compound; symmetry; system; method; volume [Å³/atom]; observed
Li2MgI4; Cmmm; -; PET-OMAD-S+D3(BJ) (machine-learned potential); 27.0; -
cubic Ca2 O6 Sn1 Ti1; Fm3̄m, no. 225; -; r²SCAN; 12.2; -
cubic Mo1 Se3; Im3̄, no. 204; -; GFN1-xTB (tight binding); 21.3; -
tetragonal Cr4 Mg1; I4/m, no. 87; -; MACE-MPA-0 (machine-learned potential); 13.1; -
orthorhombic Ta3 V1 W4; Cmmm, no. 65; -; PET-MAD-S 1.6 (machine-learned potential); 16.3; -
monoclinic Ba2 Bi1 La1 O6; C2/m, no. 12; -; MACE-MPA-0 (machine-learned potential); 17.6; -
rhombohedral C1 Ge1; R3̄m, no. 166; -; PET-OMat-S (machine-learned potential); 12.6; -
cubic ordered In₀.₇₅Al₀.₂₅Bi; P4̄3m, no. 215; -; r²SCAN; 36.9; -
tetragonal Al6 Ir1 Pt4 Rh1; I4/mmm, no. 139; -; BEEF-vdW; 14.6; -
wurtzite ZnTe; -; +1.2% biaxial strain in the (10-10) plane; PET-MAD-S 1.6 (machine-learned potential); 29.0; unstrained ZnTe (P63mc): volume 27.59 Å³/atom (diffraction)
Ba2ZnWO6; Fm-3m; -; PET-OMAD-S+D3(BJ) (machine-learned potential); 13.0; volume 13.37 Å³/atom (diffraction)
tetragonal Cu2 Ge1 Te4 Zn1; I4̄, no. 82; -0.5% biaxial strain in the (001) plane; r²SCAN+D3(BJ)-ATM+SOC; 26.7; -
PdIn; Pm-3m; +1.5% uniaxial strain along [111]; PBEsol; 17.2; -
monoclinic Au1 Ba1 O2; C2/m, no. 12; -; LDA; 17.0; -
ZnRhF6; R-3; +1.6% biaxial strain in the (0001) plane; PBEsol; 12.6; -
tetragonal Ir3 Ru1; P4/mmm, no. 123; -; BEEF-vdW; 14.5; -
CaTaGe; P4/nmm; -; r²SCAN+SOC; 22.0; -
zinc-blende AlP; F-43m; -; PET-OMAD-S (machine-learned potential); 20.5; -
Ta2Ru; Fmmm; -; HSE06; 16.4; -
tetragonal ordered Pt₃In₀.₅Al₀.₅; P4/mmm, no. 123; -; HISS+SOC; 15.1; -
trigonal C4 Mo1 Si2 Ti1; P3m1, no. 156; at 4 GPa; PET-OMAD-S (machine-learned potential); 11.4; -
tetragonal ordered Ge₀.₇₅Si₀.₂₅; P4̄m2, no. 115; -1.5% uniaxial strain along [001]; GFN1-xTB (tight binding); 23.6; -
cubic Sr1 Zn5; F4̄3m, no. 216; -; mBEEF; 19.3; Sr1 Zn5 (Pnma): volume 19.59 Å³/atom (diffraction)
trigonal F1 Mn1 Se1; P3m1, no. 156; -; LDA; 16.3; -